Calculated properties

Compound & Space group & System & Theory & Remark & Result & experiment \\
\hline
ScAl7N8 & Cm & +4.5% shear strain between [100] and [001] & PBEsol & - & CBM effective mass 0.31 m_0 & - \\
lead(II) selenide & Cmcm & P = 1 GPa & rev-vdW-DF2 & - & lattice parameter along the a axis 4.246 Å; b 11.82 Å; c-axis length 4.455 Å; ρ 8.502 g/cm^3; average nearest-neighbor distance ⟨d$_{NN}$⟩ 2.840 Å; shortest Se–neighbor distance in the first coordination shell 2.840 Å & PbSe (clausthalite, Fm-3m) at ambient pressure: density 8.1 g/cm³ (288 K) \\
RbFeSe$_2$O$_8$ & P321 & - & r2SCAN & - & maximum spin magnetic moment on a single atom 4.170 μ_B & - \\
Be$_3$Fe$_{20}$C$_6$ & Fm-3m & - & PBE & - & mean atomic volume 9.5 Å³/atom & - \\
Rb$_2$SrCaBr$_6$ & P2$_1$/c & - & SevenNet-0 (machine-learned potential) & - & arithmetic mean of the Voigt and Reuss shear moduli 6.63 GPa; Young's modulus (Voigt–Reuss–Hill average) 17.46 GPa & - \\
Li6PAs & P-6m2 & +4.5% biaxial strain in the (10-10) plane, other dimensions held & SCAN & - & CBM effective mass 0.32 m_0 & - \\
MgCdZnS3 & P3m1 & +2.4% biaxial strain in the (0001) plane & HSE06@PBE & - & computed min. direct gap 2.514 eV & - \\
ordered Hf$_{0.5}$Ti$_{0.5}$O$_2$ & Pnc2 & +2.4% biaxial strain parallel to (001) & RPBE & - & E(ε) − E(0) 13.20 meV/atom; average in-plane stress (σ$_{xx}$ + σ$_{yy}$)/2 (tensile > 0) 7.633 GPa & - \\
MgZn$_4$S$_4$Se & R3m & - & PW91 & - & formation energy -0.93 eV per atom & - \\
ordered Sn$_{0.25}$Si$_{0.25}$Ge$_{0.5}$ & Fmm2 & +3% biaxial strain in (001), no Poisson relaxation & PET-OMAD-S (machine-learned potential) & - & E(ε) − E(0) 17.91 meV/atom; average in-plane stress (σ$_{xx}$ + σ$_{yy}$)/2 (tensile > 0) 3.390 GPa & - \\
AlB$_3$N$_4$ & Imm2 & - & GFN1-xTB (tight binding) & doubtful: it relaxed to a cell whose proportions differ from the given one's by over 8% & computed min. direct gap 1.499 eV & - \\
Au$_5$Cu$_3$Sn$_8$ & P2/m & uniaxial [001] strain of -1% & PBEsol & - & mean atomic volume 20.8 Å³/atom & - \\
Hg$_2$Zn$_2$SSe$_3$ & Pm & - & r2SCAN & - & mean distance d$_{avg}$ of the 4 nearest atoms from the Hg site 2.613 Å & - \\
CaSb$_2$TiS$_6$ & R3 & - & PBEsol & - & ρ 3.798 g/cm^3; average nearest-neighbor distance ⟨d$_{NN}$⟩ 2.507 Å; lattice parameter along the a axis 6.708 Å; c-axis length 17.63 Å; mean distance d$_{avg}$ of the 6 nearest atoms from the Ca site 2.784 Å & - \\
wurtzite aluminum nitride & P6$_3$mc & uniaxial [11-20] strain of -1.5% & PBE & - & lattice parameter along the a axis 3.127 Å; c-axis length 5.031 Å; ρ 3.227 g/cm^3; average nearest-neighbor distance ⟨d$_{NN}$⟩ 1.893 Å; shortest N–neighbor distance in the first coordination shell 1.893 Å; longest N–X distance (X = first-shell neighbor) 1.912 Å & unstrained AlN (point group 6mm, P63mc): density 3.26 g/cm³; unstrained AlN (wurtzite, P63mc): a = 3.112 Å \\
NiBr2 & P-3m1 & - & LDA & - & maximum spin magnetic moment on a single atom 1.337 μ_B & NiBr2 (CdCl2 type, R-3m): ordered moment 2 μB (for Ni) \\
Nb$_4$AlC$_3$ MAX phase & - & P = 4 GPa & PBEsol & - & mean atomic volume 12.5 Å³/atom & - \\
cubic lead titanium oxide & Pm-3m & Pm-3m starting model & PBEsol & - & formation energy -2.40 eV per atom & PbTiO3 (distorted CaTiO3 type, P4mm): formation enthalpy -286.5 kcal/mol (298 K) \\
InGa$_2$AlSb$_4$ & Cm & - & LDA & - & mean atomic volume 29.4 Å³/atom & - \\
Sn$_3$Si$_3$C$_4$Ge$_2$ & Cm & +1% biaxial strain parallel to (001) & PBEsol & - & mean density of states in a window of roughly ±0.4 eV centred on E$_F$ 0.128 states/eV per atom; E(ε) − E(0) 1.975 meV/atom; average in-plane stress (σ$_{xx}$ + σ$_{yy}$)/2 (tensile > 0) 1.996 GPa & - \\
RuNbO$_4$ & P2$_1$/c & - & r2SCAN & - & formation energy -2.08 eV per atom & - \\
TiTaRu2 & Fm-3m & - & LDA & doubtful & mean density of states in a window of roughly ±0.2 eV centred on E$_F$ 0.842 states/eV per atom & - \\
cubic perovskite lead zirconium oxide & - & - & revPBE & - & computed min. direct gap 2.473 eV & - \\
ordered Pt$_2$Ge$_{0.5}$Si$_{0.5}$ & C2/m & P = 6 GPa & CHGNet 0.3.0 (machine-learned potential) & doubtful & mean atomic volume 16.0 Å³/atom & - \\
HfGeSi$_2$O$_8$ & I-4m2 & - & PBEsol & - & reciprocal of the direction-averaged inverse hole effective mass 1.958 m_0 & - \\
ordered ZnS$_{0.5}$Se$_{0.5}$ & P3m1 & - & PBE & - & CBM effective mass 0.14 m_0 & - \\
Zn$_2$SiGeAs$_4$ & Pc & - & r2SCAN & - & CBM effective mass 0.28 m_0 & - \\
rock-salt RbI & Fm-3m & - & PBEsol & - & mean atomic volume 48.5 Å³/atom & volume 49.21 Å³/atom (diffraction) \\
Ba2ZrTiO6 & P4/mmm & -2% uniaxial strain along [110] & PBEsol & - & computed band gap 2.22 eV & unstrained Ba2ZrTiO6 (alloy, Pm-3m): band gap 3.3 eV (diffuse reflectance) \\
zinc-blende silicon carbide & - & [001]–[110] shear strain: +1.2% & PET-OMat-S+D3(BJ) (machine-learned potential) & - & E(ε) − E(0) 1.033 meV/atom; τ 2.810 GPa & - \\
Au3PdCu4Sn4 & Amm2 & - & SevenNet-l3i5 (machine-learned potential) & - & arithmetic mean of the Voigt and Reuss shear moduli 18.24 GPa; Young's modulus (Voigt–Reuss–Hill average) 51.42 GPa; Poisson's ratio from the Hill-averaged bulk and shear moduli 0.409; longitudinal sound velocity v$_l$ (polycrystalline) 3.332 km s⁻¹; polycrystalline transverse sound velocity 1.304 km s⁻¹; θ$_D$ from elastic constants 166.7 K & - \\
hexagonal close-packed palladium & - & - & r2SCAN & - & lowest optical phonon frequency at Γ (imaginary shown as negative) 62.56 1/cm & - \\